DFT results

Q: What does PBE+D3(BJ) give for As4S2Se2BrCl3 [Pm]?
A: The mean distance from Br to its 2 nearest neighbours is 2.798 Å and the mean distance from Cl to its 2 nearest neighbours is 2.669 Å.

Task: estimate the r²SCAN+rVV10 result for Al1 Ga4 O12 Sc3 [P1, No. 1].
Answer: hole mass (harmonic mean over directions) 4.207 m_e and energy of mixing from GaAlO3 and GaScO3 in the Cm structure -23.95 meV/atom

Q: What does PBEsol+U give for a neutral Li_i center in Mg1 O2 Zn1 [Cmmm, No. 65] (supercell size: 32 atoms)?
A: The calculated widest gap near the Fermi level is 2.230 eV and the calculated gap between filled and empty levels is 0.000 eV.
As measured, Mg1 O2 Zn1 (alloy, P63mc) has a band gap of 4.5 eV (film).

Task: estimate the DFT-PBEsol result for C1 Ge3 Si6 Sn2 [P1, No. 1].
Answer: energy of formation 0.2 eV per atom